Simulation summary

Formula	Space group	System	expt.	Method	Remark	Result
Ag2InY3	P4/mmm	-	-	GGA-PBEsol	-	formation energy -0.42 eV atom⁻¹
BaPtZn	P6_3/mmc	substitutional Al impurity at the Zn site, substituted fraction x = 1/12	-	optB88-vdW	-	electronic DOS in a window of about ±0.4 eV centered on the Fermi energy 0.470 states/eV per atom
AuGaMg6	-	film, in (100) orientation,, ~7 Å slab cut parallel to {110} of the tetragonal parent structure, with Cd occupying the outermost Mg sites	-	r²SCAN	-	electronic DOS in a window of about ±0.2 eV centered on the Fermi energy 0.328 states/eV per atom
FePbSn	Ima2	-	-	PBEsol+DMFT	-	calculated electronic band gap 0.00 eV
MgS7SeZn7	P3m1	neutral vacancy on the Zn sublattice (site 2 of 7), pure-element reservoirs, 48-atom supercell	-	PBEsol+D3(BJ)	doubtful: it includes the strain energy of another functional's geometry	formation enthalpy 3.98 eV
γ-Cl2Pd	-	two-dimensional (2D) nanosheet, number of layers: 4	-	HSE	-	electron affinity (EA) 5.46 eV
(101) Rh2YZn2 surface	P4/mbm	11.2 Å slab	-	HISS	-	calculated electronic band gap 0.00 eV
NaLiAg4Cl6	Cmmm	-	-	GGA-PBEsol	-	harmonic mean of the directional hole effective masses 0.681 m_e; GH 10.76 GPa; VRH-averaged elastic modulus E 30.03 GPa; Γ-point frequency of the computational cell's topmost phonon branch 226.4 1/cm; alloy formation enthalpy from the I4/mmm parent compounds NaAg2Cl3 and LiAg2Cl3 1.122 meV per atom; Poisson's ratio (Hill) 0.396
Ba3GaO5	I4/mcm	substitutional N impurity at the O site (14-fold site), substituted fraction x = 1/20	-	r²SCAN	-	substitution energy 5.16 eV
Sc2MnNiO6	P21/c	(010) surface, 10.7 Å film	-	HSE	not the ground state	specific surface energy 1.59 J m⁻²
Hf4N4Ta	I4/m	-	-	N12	-	electronic DOS in a window of about ±0.2 eV centered on the Fermi energy 0.299 states/eV per atom
CdPb6Te7	I4/mmm	substitutional Ga impurity at the Pb site (site 2 of 3), substituted fraction x = 1/12	-	PET-OMat-S (machine-learned potential)	-	substitution energy 0.70 eV
tetragonal MoO4Sr	-	substitutional Pd impurity at the Mo site, substituted fraction x = 1/4	-	DD-r2SCANH	-	calculated width of the largest electronic gap close to EF 3.883 eV; calculated energy of the lowest unoccupied state relative to the highest occupied state 3.883 eV
MgScAu4Al2	R-3m	-	-	WC	-	electronic DOS in a window of about ±0.4 eV centered on the Fermi energy 0.376 states/eV per atom
Ga2Te5	Cmc2_1	-	Ga2Te5 (I4/m): smallest direct gap = 1.36 eV (film, optical absorption corrected for scattering)	TPSSh	-	calculated electronic band gap 1.31 eV
Ga6InP7	R3m	neutral vacancy on the Ga sublattice (site 5 of 6), pure-element reservoirs, 42-atom supercell	-	MACE-MPA-0+D3(BJ) (machine-learned potential)	-	formation enthalpy 3.10 eV
MnO2	Pnnm	neutral Mn vacancy, 24-atom cell, O-rich	-	r²SCAN	doubtful: it includes the strain energy of another functional's geometry	formation enthalpy 4.57 eV
(10-11) Au2Ni3Sn2 surface	R-3m	11.0 Å slab	-	HSE	doubtful: it includes the strain energy of another functional's geometry	specific surface energy 1.35 J m⁻²
(100) Sb4SeTe5 surface	Imm2	8.7 Å slab	-	SG4	-	calculated electronic band gap 0.00 eV
(11-20) CGe3Sn2 surface	P3m1	7.9 Å slab	-	r²SCAN	-	specific surface energy 0.76 J m⁻²
GaIn7SSe7	Pm	neutral vacancy on the In sublattice (site 6 of 7), cell size N_atoms = 32	-	r2SCAN+D3(BJ)	-	average outward displacement of the defect's nearest neighbors -0.372 angstrom; largest displacement of a host atom 1.166 angstrom
AlAs3Ga3InSb2	Cm	-	-	r²SCAN	-	alloy formation enthalpy from the R3m parent compounds Ga4AlAs3Sb2 and In4AlAs3Sb2 9.355 meV per atom
BaCuO3Sr	C2/c	-	-	GGA-PBEsol	doubtful: it relaxed to a cell whose proportions differ from the given one's by over 8%	formation energy -2.11 eV atom⁻¹
NaBa3Ru2O9	P63/mmc	Mn substituting for Ru, 1 in 4	-	vdW-DF2	not the ground state	total magnetic moment per cell 8.999 μ_B; maximum spin magnetic moment on a single atom 1.932 μ_B